Simulation summary

PET-OMat-S (machine-learned potential) gives hcp Cd (space group P63/mmc) (+1.5% shear strain between [0001] and [11-20]) a wavenumber of the lowest-lying optical phonon at the Brillouin zone centre (negative if imaginary) of 33.88 cm-1.
DFT-PBEsol gives hcp Hf a ΘD (elastic) of 241.9 K. In the lab, it shows a Debye temperature of 252 K (99.96% purity).
DFT-PBEsol gives ScInYN3 (space group P3m1) (remark: doubtful) a directionally averaged hole effective mass (harmonic mean) of 0.412 m_0.
DFT-PBEsol predicts that TaNbMo (space group P3m1) has a ρ of 12.23 g/cm^3, a mean nearest-neighbour distance of 2.754 Å, a lattice parameter along the a axis of 4.504 Å, a c lattice constant of 2.857 Å and a mean Nb-site bond distance (CN = 8) of 2.794 Å.
PET-OMAD-S (machine-learned potential) gives Ti2CN (space group P4/mmm) a G_VRH of 176.7 GPa, a Young's modulus E in the Hill approximation of 431.8 GPa, a max. Γ phonon freq. (computed cell) of 635.8 cm-1, an alloy formation enthalpy from the Fm-3m parent compounds TiC and TiN of -48.02 meV atom⁻¹, a Poisson's ratio from the Hill-averaged bulk and shear moduli of 0.222 and a vL (polycrystal) of 9.665 km s⁻¹. Experimentally, Ti2CN (alloy, Fm-3m) has a Young's modulus of 430 GPa (sound velocity) and a Poisson's ratio of 0.17 (sound velocity).
DFT-PBE gives Li3AgBr4 (space group Pm-3m) (remark: doubtful) a directionally averaged hole effective mass (harmonic mean) of 0.455 m_0.
HSEsol gives antifluorite Li2Se (at 8 GPa) a calculated band gap of 3.56 eV.
SCAN gives zinc-blende MgSe a total energy with respect to the NaCl-type structure of -12.33 meV atom⁻¹.